Computed values

- N (nitrogen) (space group P6₃/mmc, No. 194), under uniaxial strain of +4.5% in the [112̄0] direction, other dimensions fixed: LDA (remark: without LO-TO splitting) highest zone-center phonon frequency 2289 cm⁻¹ [lab value: unstrained N2 (Pa-3): highest zone-centre phonon 2328 cm⁻¹ (Raman)]
- LuPt₂Si₂ (space group I4/mmm, No. 139): r²SCAN (remark: without LO-TO splitting) highest zone-center phonon frequency 478 cm⁻¹
- Na₂YLiI₅Br (space group P1, No. 1): PET-OMat-S (machine-learned potential) (remark: without LO-TO splitting) highest zone-center phonon frequency 212 cm⁻¹
- VPd₃ (space group Pm3̄m, No. 221), under uniaxial strain of +2.25% in the [111] direction, other dimensions fixed: HSE06 (remark: not the ground state; doubtful; without LO-TO splitting) highest zone-center phonon frequency 193 cm⁻¹
- CaGeTe₂ (space group Pm, No. 6): PBEsol (remark: without LO-TO splitting) highest zone-center phonon frequency 194 cm⁻¹
- SnSiC (space group P-3m1), -3% uniaxial strain along [1-100]: SevenNet-0 (machine-learned potential) (remark: without LO-TO splitting) highest zone-center phonon frequency 1218 cm⁻¹
- ZrPd₂In (space group Fm3̄m, No. 225): PBEsol (remark: without LO-TO splitting) highest zone-center phonon frequency 168 cm⁻¹
- Hf2MoAg (space group Fm-3m): PBEsol (remark: without LO-TO splitting) highest zone-center phonon frequency 176 cm⁻¹
- VIr (space group P4/mmm, No. 123), lattice parameters set to VNi values: r²SCAN (remark: without LO-TO splitting) highest zone-center phonon frequency 351 cm⁻¹
- Ti₃Cu (space group P4/mmm, No. 123): HSE06 (remark: without LO-TO splitting) highest zone-center phonon frequency 267 cm⁻¹
- Pb₄CdSe₅ (space group I4/m, No. 87): PBEsol (remark: without LO-TO splitting) highest zone-center phonon frequency 142 cm⁻¹
- Mg₃BN₃ (magnesium boron nitride) (space group P4/mmm, No. 123), initial structure: P4/mmm: AM05 (remark: without LO-TO splitting) highest zone-center phonon frequency 1745 cm⁻¹
- ZrCu₂Ga (space group Fm3̄m, No. 225): SevenNet-0 (machine-learned potential) (remark: without LO-TO splitting) highest zone-center phonon frequency 175 cm⁻¹
- Rb₃CdH₅ (space group I4/mcm, No. 140), +2.4% biaxial strain parallel to (001): r²SCAN (remark: without LO-TO splitting) highest zone-center phonon frequency 1424 cm⁻¹
- CdIn₂GeN₄ (space group I4̄2m, No. 121): PBEsol (remark: without LO-TO splitting) highest zone-center phonon frequency 688 cm⁻¹
- HfSn₃O₈ (space group P4̄m2, No. 115), under uniaxial strain of -1.5% in the [001] direction: PBEsol (remark: without LO-TO splitting) highest zone-center phonon frequency 733 cm⁻¹
- IrPt₂Ni (space group Pmmm, No. 47): HSE06 (remark: doubtful; without LO-TO splitting) highest zone-center phonon frequency 209 cm⁻¹
- SrScF₅ (space group P1̄, No. 2): PBEsol (remark: without LO-TO splitting) highest zone-center phonon frequency 502 cm⁻¹
- La4SnGe3 (space group Cm), -3% biaxial strain in the (010) plane, other dimensions held: PET-OMat-S (machine-learned potential) (remark: without LO-TO splitting) highest zone-center phonon frequency 176 cm⁻¹
- NaRhS2 (space group R-3m): PBEsol (remark: without LO-TO splitting) highest zone-center phonon frequency 325 cm⁻¹
- NaY₂AgSe₄ (space group P2/m, No. 10), P = 4 GPa: PBEsol (remark: without LO-TO splitting) highest zone-center phonon frequency 231 cm⁻¹
- In₃Al₂N₄Sb (space group R3m, No. 160): r²SCAN (remark: without LO-TO splitting) highest zone-center phonon frequency 766 cm⁻¹
- TaIr₂Ga (space group I4/mmm, No. 139): HSE06 (remark: without LO-TO splitting) highest zone-center phonon frequency 212 cm⁻¹
- Ta5Fe (space group P4/mmm): HSE06 (remark: without LO-TO splitting) highest zone-center phonon frequency 230 cm⁻¹